Computed values

Task: estimate the HSE06 result for tetragonal Au₂AgIn (I4/mmm) (remark: without LO-TO splitting).
Answer: highest optical phonon frequency at Γ 137 cm⁻¹

Task: estimate the SevenNet-0 (machine-learned potential) result for orthorhombic RhIrAl (Fmmm) (remark: without LO-TO splitting).
Answer: highest optical phonon frequency at Γ 402 cm⁻¹

Task: estimate the PET-OMat-S (machine-learned potential) result for tetragonal Ta₅Cr₄ (I4/mmm) (remark: without LO-TO splitting).
Answer: highest optical phonon frequency at Γ 279 cm⁻¹

Q: What does PBEsol give for tetragonal Ti₄CrN₄ (I4/m) (remark: without LO-TO splitting)?
A: The highest optical phonon frequency at Γ is 686 cm⁻¹.

Task: estimate the MACE-MPA-0 (machine-learned potential) result for tetragonal BaLaC (P4/nmm) (remark: without LO-TO splitting).
Answer: highest optical phonon frequency at Γ 327 cm⁻¹

Q: What does rVV10 give for monoclinic C₁₈H₁₆S₂ (P2₁/c) (at 1.5 gigapascals) (remark: without LO-TO splitting)?
A: The highest optical phonon frequency at Γ is 3136 cm⁻¹.

Q: What does PET-OMat-S+D3(BJ) (machine-learned potential) give for monoclinic ditellurium iodide (Te₂I) (C2/m) (remark: without LO-TO splitting)?
A: The highest optical phonon frequency at Γ is 172 cm⁻¹.

Task: estimate the MACE-MPA-0 (machine-learned potential) result for cubic PdFe₁₅ (Pm3̄m) (remark: without LO-TO splitting).
Answer: highest optical phonon frequency at Γ 256 cm⁻¹

Q: What does MACE-MPA-0 (machine-learned potential) give for monoclinic Sn₇S₅Se₂ (C2/m) (remark: without LO-TO splitting)?
A: The highest optical phonon frequency at Γ is 224 cm⁻¹.

Q: What does EAM (force field) give for monoclinic Mg₂Au₃Ag₄ (C2/m) (remark: without LO-TO splitting)?
A: The highest optical phonon frequency at Γ is 299 cm⁻¹.

Task: estimate the PET-OMat-S (machine-learned potential) result for monoclinic Y₂Cr₂Si₃ (C2/m) (remark: without LO-TO splitting).
Answer: highest optical phonon frequency at Γ 420 cm⁻¹

Task: estimate the PBEsol result for orthorhombic Cs₂Na₂ZrSe₄ (C222) (remark: without LO-TO splitting).
Answer: highest optical phonon frequency at Γ 288 cm⁻¹

Q: What does PBEsol give for HgZn3SeTe3 (Amm2) (remark: without LO-TO splitting)?
A: The highest optical phonon frequency at Γ is 184 cm⁻¹.

Task: estimate the r2SCAN result for A15 V3Ge (Pm-3n) (remark: without LO-TO splitting).
Answer: highest optical phonon frequency at Γ 279 cm⁻¹

Task: estimate the PBEsol result for cubic lutetium fluoride (LuF₃) (Pm3̄m) (-1.2% [001] uniaxial strain) (remark: without LO-TO splitting).
Answer: highest optical phonon frequency at Γ 476 cm⁻¹
When unstrained LuF3 (Pnma) is measured, the highest zone-centre phonon is 528 cm⁻¹ (295 K, polarized Raman).

Task: estimate the rVV10 result for C6H4Br2O2Se (Pc) (at 1.5 GPa) (remark: without LO-TO splitting).
Answer: highest optical phonon frequency at Γ 3073 cm⁻¹

Task: estimate the PET-OMat-S (machine-learned potential) result for tetragonal Sr₂Ti₂Sb₂OF₂ (I4/mmm) (biaxial ε_∥ = +1.5%, (001) plane) (remark: without LO-TO splitting).
Answer: highest optical phonon frequency at Γ 417 cm⁻¹

Task: estimate the PET-OMAD-S (machine-learned potential) result for tetragonal Au₁₂InSn₂ (I4/m) (remark: without LO-TO splitting).
Answer: highest optical phonon frequency at Γ 138 cm⁻¹

Q: What does PET-OMat-S+D3(BJ) (machine-learned potential) give for orthorhombic CClN (Pmmn) (at 1.5 gigapascals) (remark: without LO-TO splitting)?
A: The highest optical phonon frequency at Γ is 2249 cm⁻¹.
Experiment gives CClN (Pmmn) at ambient pressure a highest zone-centre phonon of 2210 cm⁻¹ (polycrystal, 78 K, Raman).

Q: What does EAM (force field) give for monoclinic Fe₃Co₄Pd (Pm) (remark: without LO-TO splitting)?
A: The highest optical phonon frequency at Γ is 324 cm⁻¹.

Task: estimate the LDA result for orthorhombic Mn₂FePb₃ (Cmmm) (remark: without LO-TO splitting).
Answer: highest optical phonon frequency at Γ 246 cm⁻¹

Q: What does PET-OMAD-S (machine-learned potential) give for cubic ZrBi (P2₁3) (remark: without LO-TO splitting)?
A: The highest optical phonon frequency at Γ is 179 cm⁻¹.

Q: What does Stillinger-Weber (force field) give for rhombohedral HgCd₂S₂Se (R3m) (remark: without LO-TO splitting)?
A: The highest optical phonon frequency at Γ is 369 cm⁻¹.

Q: What does EAM (force field) give for L12 titanium trialuminide (-1% [110] uniaxial strain) (remark: without LO-TO splitting)?
A: The highest optical phonon frequency at Γ is 401 cm⁻¹.

Q: What does PBEsol give for K2Li2HfSe4 (C2/m) (remark: without LO-TO splitting)?
A: The highest optical phonon frequency at Γ is 427 cm⁻¹.

Q: What does PET-OMat-S (machine-learned potential) give for orthorhombic Sn₂Si₁₁C (Imm2) (remark: without LO-TO splitting)?
A: The highest optical phonon frequency at Γ is 515 cm⁻¹.

Task: estimate the PBEsol result for KCdInCl6 (P312) (remark: without LO-TO splitting).
Answer: highest optical phonon frequency at Γ 263 cm⁻¹

Q: What does PET-OMat-S (machine-learned potential) give for trigonal FeCo₉Pt₂ (P3m1) (remark: without LO-TO splitting)?
A: The highest optical phonon frequency at Γ is 279 cm⁻¹.

Q: What does SevenNet-0 (machine-learned potential) give for BaAu3Si (P4/nmm) (remark: without LO-TO splitting)?
A: The highest optical phonon frequency at Γ is 253 cm⁻¹.

Task: estimate the MACE-MPA-0 (machine-learned potential) result for hexagonal Re₆CoNi (P6̄m2) (remark: without LO-TO splitting).
Answer: highest optical phonon frequency at Γ 229 cm⁻¹

Q: What does r2SCAN+D3(BJ) give for monoclinic C₆H₂Cl₂O₄ (P2₁/c) (at 1.5 gigapascals) (remark: without LO-TO splitting)?
A: The highest optical phonon frequency at Γ is 3231 cm⁻¹.

Task: estimate the EAM (force field) result for tetragonal Ti₅WCo₄ (P4/mmm) (remark: without LO-TO splitting).
Answer: highest optical phonon frequency at Γ 267 cm⁻¹